Simulation summary

Ga7N8Se in Cm, far pair
functional: GW (G0W0 from r²SCAN)
theoretical widest gap near the Fermi level: 1.655 eV
theoretical gap between filled and empty levels: 1.655 eV

Bi2Al4O9 in Pbam, Ti substituting for Bi, 1 in 4
functional: HSE06
theoretical widest gap near the Fermi level: 2.553 eV
theoretical gap between filled and empty levels: 2.553 eV
net spin moment of the cell: 1 μB
largest spin moment on one atom: 0.681 μB

post-perovskite F3NaNi, neutral point defect V_F (site 1 of 2), 30-atom cell
functional: HSE06
remark: not the ground state; doubtful
theoretical widest gap near the Fermi level: 2.551 eV

As2GeRb2 in Ibam, neutral point defect V_Rb, 30-atom cell
functional: DD-r²SCANH
remark: doubtful: the k-mesh, or the interpolation on it, may be too coarse
theoretical widest gap near the Fermi level: 1.486 eV
theoretical gap between filled and empty levels: 0.386 eV

K2MoO2S2 in C2/c, neutral point defect V_O, 28-atom cell
functional: DD-RSH-CAM
theoretical widest gap near the Fermi level: 2.925 eV
theoretical gap between filled and empty levels: 2.925 eV

pyrite-type N2Pd, point defect Na_Pd, 1 in 8
functional: HSE06
theoretical widest gap near the Fermi level: 0.880 eV
theoretical gap between filled and empty levels: 0.000 eV

AsCa2MgP in Cmc2_1, neutral point defect V_As, 30-atom cell
functional: PBEsol+D3
remark: doubtful: the moment doesn't fit the electron count, so bands are partly filled on this k-mesh
theoretical widest gap near the Fermi level: 0.723 eV
theoretical gap between filled and empty levels: 0.000 eV

Si11Sn3 in I-4m2, neutral point defect Si_Sn (site 1 of 2), 28-atom cell
functional: HSE12
theoretical widest gap near the Fermi level: 0.979 eV
theoretical gap between filled and empty levels: 0.979 eV

Cl<sub>4</sub>KRbTl<sub>2</sub> in P2/m, neutral potassium-on-rubidium antisite, 32-atom host supercell
functional: DD-PBE0
theoretical widest gap near the Fermi level: 5.927 eV
theoretical gap between filled and empty levels: 5.927 eV

NOP in P3_2, point defect C_N, 11.1% C
functional: HISS
theoretical widest gap near the Fermi level: 3.663 eV
theoretical gap between filled and empty levels: 3.101 eV
net spin moment of the cell: 1 μB
largest spin moment on one atom: 0.434 μB

Ba2InSbO6 in Fm-3m, Ta substituting for Sb, 1 in 4
functional: DD-RSH-CAM
theoretical widest gap near the Fermi level: 4.311 eV
theoretical gap between filled and empty levels: 4.311 eV

Ca2GeO4 in Fddd
functional: evGW0@r²SCAN
theoretical widest gap near the Fermi level: 6.094 eV
theoretical gap between filled and empty levels: 6.094 eV

quartz-type GeO2
functional: GW (G0W0 from r²SCAN)
theoretical widest gap near the Fermi level: 6.447 eV
theoretical gap between filled and empty levels: 6.447 eV
experiment: band gap = 6.6 eV (hexagonal, quartz type)

O3SrZr in Pnma
functional: PBE0
theoretical widest gap near the Fermi level: 6.073 eV
theoretical gap between filled and empty levels: 6.073 eV

chalcopyrite-type CuN2P, point defect Sn_Cu, 1 in 8
functional: HSE06
theoretical widest gap near the Fermi level: 1.214 eV
theoretical gap between filled and empty levels: 0.000 eV

MgIn2Se4 in I-42m
functional: DD-RSH-CAM
theoretical widest gap near the Fermi level: 2.413 eV
theoretical gap between filled and empty levels: 2.413 eV

CaSnO3 in R-3, Gd substituting for Ca, 12.5% Gd
functional: HSE06
theoretical widest gap near the Fermi level: 4.439 eV
theoretical gap between filled and empty levels: 0.000 eV
experiment: undoped CaSnO3 (R-3): band gap = 4.4 eV (powder, optical absorption)

FK in Pm-3m, point defect Br_F, 1 in 16
functional: TM
theoretical widest gap near the Fermi level: 6.035 eV
theoretical gap between filled and empty levels: 6.035 eV
experiment: undoped FK (rock-salt, Fm-3m): band gap = 11.0 eV (approximate)

CdIn2Se4 in I-42m, neutral point defect V_Cd, 28-atom cell
functional: HISS
remark: doubtful: the cell, or its vacuum, may be too small for this result
theoretical widest gap near the Fermi level: 1.189 eV
theoretical gap between filled and empty levels: 1.189 eV
experiment: undoped CdIn2Se4 (α, P-42m): band gap = 1.55 eV (indirect, photoconductivity)

Cd2P2Ra in I4/mmm
functional: LC-ωPBE
theoretical widest gap near the Fermi level: 5.065 eV
theoretical gap between filled and empty levels: 5.065 eV

rhombohedral KNbO3 in R3m, point defect Sc_K, 1 in 7
functional: PBEsol
theoretical widest gap near the Fermi level: 1.972 eV
theoretical gap between filled and empty levels: 0.000 eV

Hf2PtS4Se2 in P3m1
functional: HSE06+D3(BJ)
theoretical widest gap near the Fermi level: 1.100 eV
theoretical gap between filled and empty levels: 1.100 eV

BaV3O8 in P21/m, La substituting for Ba, 1 in 4
functional: PBEsol
theoretical widest gap near the Fermi level: 1.701 eV
theoretical gap between filled and empty levels: 0.000 eV

chalcopyrite AlCuSe2 in I-42d, point defect As_Se, 1 in 16
functional: HSE06
theoretical widest gap near the Fermi level: 2.010 eV
theoretical gap between filled and empty levels: 0.000 eV
experiment: undoped AlCuSe2 (I-42d): band gap = 2.67 eV (295 K)

V3O7 in Pmmn, neutral V vacancy (8-fold site), 40-atom cell
functional: r2SCAN
theoretical widest gap near the Fermi level: 1.714 eV
theoretical gap between filled and empty levels: 1.714 eV

orthorhombic S2Si in Ibam, point defect Pb_Si, 25% Pb
functional: HSE06+D3
theoretical widest gap near the Fermi level: 2.194 eV
theoretical gap between filled and empty levels: 2.194 eV

Ba3F3Se in R-3, point defect As_Se, 1 in 4
functional: CAM-B3LYP
remark: doubtful
theoretical widest gap near the Fermi level: 2.501 eV

Ag2O6PV in C2/m
functional: HSE06
theoretical widest gap near the Fermi level: 3.455 eV
theoretical gap between filled and empty levels: 3.455 eV

HfGeO4 in I41/a
functional: RS-DDH
theoretical widest gap near the Fermi level: 6.779 eV
theoretical gap between filled and empty levels: 6.779 eV

titanite-type CaGe2O5 in C2/c, point defect Se_Ge (6-fold site), 1 in 8
functional: HSE06
theoretical widest gap near the Fermi level: 3.903 eV
theoretical gap between filled and empty levels: 3.903 eV

BrF4K in I4/mcm, point defect Cl_F, 1 in 16
functional: PBEsol
theoretical widest gap near the Fermi level: 2.984 eV
theoretical gap between filled and empty levels: 2.984 eV

LiSe2TlZn in P3m1
functional: DD-r²SCANH
theoretical widest gap near the Fermi level: 1.771 eV
theoretical gap between filled and empty levels: 1.771 eV